HfSnO4 in Cmmm
functional: HSE06@PBE
computed energy gap: 4.17 eV

demicheleite-(I) (bismuth sulfoiodide), (010) slab, 8.4 Å film
functional: PBE0@PBE
computed energy gap: 3.73 eV
measured: bulk BiSI (Pnma): optical gap = 1.56 eV (light polarised E parallel to c)

beta-mercury sulfide
functional: PBEsol0
computed energy gap: 0.62 eV
measured: HgS (F-43m): optical gap = 0.54 eV (film, absorption edge from transmission and reflection)

stishovite (silica), (001) slab, 8.1 Å film
functional: PBE
computed energy gap: 2.58 eV
measured: bulk SiO2 (P42/mnm): optical gap = 8.75 eV (single crystal, 290 K, optical absorption threshold)

NaTl in Fd-3m, (001) surface, 9.6 Å film
functional: r2SCAN+SOC
computed energy gap: 0.00 eV

(010) ordered GaP0.25As0.75 surface in Cm, 8.0 Å film
functional: MS2
computed energy gap: 1.28 eV
measured: GaP0.25As0.75 (alloy, F-43m): band gap = 1.72 eV (film, photoluminescence)

2H-tungsten disulfide in P63/mmc, freestanding sheet, 1 layer
functional: PBE0@PBE
computed energy gap: 3.06 eV
measured: WS2 (tetralayer, P63/mmc): optical gap = 1.49 eV (few layers, 4 layers, 300 K, photoluminescence)

InGa2AlS6 in Cm, sheet, 1 layer
functional: HSE06@PBE
computed energy gap: 1.89 eV

indium(III) bromide (InBr3) in C2/m, freestanding sheet, 2 layers
functional: LDA
computed energy gap: 2.59 eV

Cd2HgF6 in Immm
functional: HSE06@PBE
computed energy gap: 4.00 eV

WZ indium phosphide
functional: HSE06@PBE
computed energy gap: 1.33 eV
measured: InP (P63mc): band gap = 1.42 eV (nanostructure, 300 K, photoluminescence)

ZrSiS in P4/nmm
functional: TPSS
computed energy gap: 0.00 eV
measured: band gap = 0 eV (tetragonal layered, metallic, no gap)

ordered Ga0.75Al0.25Sb in Cm
functional: r2SCAN
computed energy gap: 0.56 eV

(10-10) trigonal lithium hexafluorozirconate surface, 4.3 Å film
functional: PBEsol
computed energy gap: 6.84 eV

3R-MoSSe in R3m, sheet, 2 layers
functional: LDA+SOC
computed energy gap: 0.85 eV
measured: MoSSe (Janus 1H monolayer, P3m1): optical gap = 1.75 eV (monolayer, 77 K, photoluminescence)

(010) ordered Zr0.5Ti0.5Si2 surface in Amm2, 3.6 Å film
functional: RPBE
computed energy gap: 0.00 eV